Computed values

We ran HSE06 on PbRh$_{2}$Cr in I4/mmm and found that its largest single-site spin moment (m$_{max}$) is 3.462 μ_B. We ran BLYP on AlB2-type MnB$_{2}$ in P6/mmm (remark: not the ground state) and found that its DOS within ~0.2 eV of E$_{F}$ is 0.432 states/eV per atom, its mean carrier speed at the Fermi energy is 3.864 10⁵ m/s, its spin polarization near the Fermi level is 7.06 % and its largest single-site spin moment (m$_{max}$) is 1.954 μ_B. In experiments on it, the ordered moment is 2.6 μB (powder, for Mn, neutron diffraction). When TiNb3CrN5 in Imm2 is calculated with WC, the DOS within ~0.2 eV of E$_{F}$ is 0.542 states/eV per atom, the spin polarization near the Fermi level is 20.92 % and the largest single-site spin moment (m$_{max}$) is 2.563 μ_B. We ran LDA on RuFe$_{2}$Cr in I4/mmm and found that its magnetic moment per atom is 0.20 μ_B/atom. When ordered Hg$_{0.75}$Mg$_{0.25}$S in Amm2 (sheared by +2.4% between the [001] and [010] axes) is calculated with CHGNet 0.3.0 (machine-learned potential), the ΔE vs. the undeformed cell is 0.545 meV atom⁻¹ and the tangential stress is 0.254 GPa. We ran HSE06 on Pd$_{7}$Zr in Fm-3m (at p = 3 GPa) and found that its DOS within ~0.2 eV of E$_{F}$ is 0.331 states/eV per atom. When FeIr3 in Pm-3m (-1.6% uniaxial strain along [001]) is calculated with PET-OMat-S (machine-learned potential), the ΔE vs. the undeformed cell is 3.099 meV atom⁻¹ and the σ (uniaxial, tension positive) is -4.354 GPa. When Bi$_{4}$Rh$_{3}$CoP$_{4}$ in P1 (biaxial ε$_{∥}$ = -1%, (100) plane) is calculated with r2SCAN, the unit-cell edge length a is 6.296 Å, the length of lattice vector b is 6.269 Å, the cell length c is 6.295 Å, the D$_{calc}$ is 9.698 g cm⁻³, the mean nearest-neighbour (NN) spacing is 2.406 Å and the shortest P–neighbor distance in the first coordination shell is 2.233 Å. We ran PBE+U on VGa$_{2}$Mn$_{3}$O$_{8}$ in C2/m and found that its unit-cell edge length a is 10.38 Å, its length of lattice vector b is 6.014 Å, its cell length c is 6.214 Å and its cell angle beta (conventional cell) is 124.2 degrees. When Zr3Co3Zn2Hg in Amm2 (-4.5% biaxial strain in the (001) plane, other dimensions held) is calculated with HSE06, the theoretical energy gap is 0.00 eV. When Ca2Ni4AgP3 in P-4m2 is calculated with PET-OMat-S (machine-learned potential), the bulk elastic modulus is 112 GPa. When TiSiO$_{4}$ in Cmmm is calculated with mBJ, the electron band mass is 1.11 m_0. When GeBi$_{2}$Te$_{4}$ in R-3m ((10-10) in-plane biaxial strain of +2%, no out-of-plane cell relaxation) is calculated with DSH, the theoretical minimum direct band gap is 1.050 eV. When unstrained GeBi2Te4 (trigonal, R-3m) is measured, the band gap is 0.19 eV. When HgCdMgS$_{3}$ in C222$_{1}$ is calculated with r2SCAN, the θ$_{D}$ from elastic constants is 217.8 K. When Hg$_{2}$PbTe$_{3}$ in P-3m1 (at p = 2 GPa) is calculated with HSE06, the cell volume per atom is 28.9 Å³ per atom. When Al$_{3}$Pt$_{2}$ in P-3m1 (-1.2% uniaxial deformation along [0001]) is calculated with rMS-RPBEl, the DOS within ~0.2 eV of E$_{F}$ is 0.178 states/eV per atom, the ΔE vs. the undeformed cell is 2.012 meV atom⁻¹ and the σ (uniaxial, tension positive) is -3.398 GPa. We ran PBEsol on Fe$_{8}$Si in I4/mmm (ferromagnetic configuration) and found that its cell volume per atom is 10.1 Å³ per atom. When Ru3Cu2 in R-3m is calculated with SevenNet-l3i5 (machine-learned potential), the formation energy is 0.30 eV/atom. We ran M06-SX on chalcopyrite CdGeP$_{2}$ in I-42d and found that its theoretical minimum direct band gap is 1.832 eV. In the lab, it shows a band gap of 1.72 eV (chalcopyrite). We ran LDA on Ni$_{3}$Ir$_{3}$Mo$_{4}$ in P3m1 and found that its magnetic moment per atom is 0.02 μ_B/atom. We ran LDA on InPt$_{2}$Np$_{2}$ in P4/mbm (remark: not the ground state) and found that its theoretical energy gap is 0.00 eV. We ran HISS on Rb$_{3}$K$_{3}$H$_{4}$Cl$_{2}$ in C2 (remark: without LO-TO splitting) and found that its highest-frequency Γ mode without LO–TO splitting is 659 cm⁻¹. We ran LDA on Tl$_{2}$Se in P-3m1 (remark: doubtful: it relaxed to a cell whose proportions differ from the given one's by over 8%) and found that its Hill shear modulus is 11.90 GPa, its Young's modulus E in the Hill approximation is 31.28 GPa, its C11 is 51.23 GPa, its C12 is 13.66 GPa, its C13 is 25.68 GPa and its C33 is 27.61 GPa. When MoTa$_{4}$Nb in C2/m is calculated with MACE-MPA-0 (machine-learned potential) (remark: without LO-TO splitting), the highest-frequency Γ mode without LO–TO splitting is 188 cm⁻¹.